{"compound": "intermetallic PtIn4", "space_group": "No. 229", "method": "PET-OMat-S (machine-learned potential)", "volume [Å³ per atom]": 26.4}
{"compound": "HfSnSeTe3", "space_group": "No. 6", "method": "r2SCAN+rVV10", "volume [Å³ per atom]": 31.2}
{"compound": "BaSrLiRuO6", "space_group": "No. 216", "method": "DFT-HSE06", "volume [Å³ per atom]": 12.4}
{"compound": "iron silver selenide (Fe2AgSe2)", "space_group": "No. 139", "method": "DFT-PBEsol", "volume [Å³ per atom]": 16.6}
{"compound": "intermetallic AuZnBi", "space_group": "No. 63", "method": "rev-vdW-DF2", "volume [Å³ per atom]": 22.3}
{"compound": "tungsten tin platinum sulfide (WSnPt2S8)", "space_group": "No. 12", "method": "DFT-r2SCAN", "volume [Å³ per atom]": 21.7}
{"compound": "thallium indium selenide (TlInSe)", "space_group": "No. 12", "system": "+1% biaxial strain in the (001) plane", "method": "DFT (LDA)", "volume [Å³ per atom]": 28.0}
{"compound": "intermetallic UAl3", "space_group": "No. 221", "system": "+2.25% uniaxial strain along [001]", "method": "TM", "remark": "not the ground state", "volume [Å³ per atom]": 19.2, "experimental value": "unstrained UAl3 (Pm-3m): volume 19.23 Å³/atom (diffraction)"}
{"compound": "α-Li3Sb", "system": "+3.6% biaxial strain in the (0001) plane", "method": "DFT-PBEsol", "volume [Å³ per atom]": 20.7, "experimental value": "unstrained Li3Sb (P63/mmc): volume 19.88 Å³/atom (diffraction)"}
{"compound": "CoPt", "space_group": "R-3m", "system": "at 9 GPa", "method": "r2SCAN-L", "volume [Å³ per atom]": 13.1, "experimental value": "CoPt (P4/mmm) at ambient pressure: volume 13.34 Å³/atom (diffraction)"}
{"compound": "C3ClBrTe3", "space_group": "P21/c", "system": "at 4 GPa", "method": "HSE06+D3", "volume [Å³ per atom]": 22.2}
{"compound": "tantalum niobium molybdenum carbide (TaNb2MoC4)", "space_group": "No. 8", "method": "PET-OMat-S (machine-learned potential)", "volume [Å³ per atom]": 11.2}
{"compound": "intermetallic HfNbMnFe", "space_group": "No. 216", "method": "SG4", "volume [Å³ per atom]": 14.3}
{"compound": "intermetallic Ti2W3Ni", "space_group": "No. 5", "system": "at 2 GPa", "method": "DFT-PBEsol", "volume [Å³ per atom]": 15.0}
{"compound": "potassium magnesium antimonide (KMg4Sb3)", "space_group": "No. 166", "method": "DFT-r2SCAN", "volume [Å³ per atom]": 30.5}
{"compound": "In3Al2As2Sb3", "space_group": "No. 8", "method": "DFT-PBEsol", "volume [Å³ per atom]": 29.7}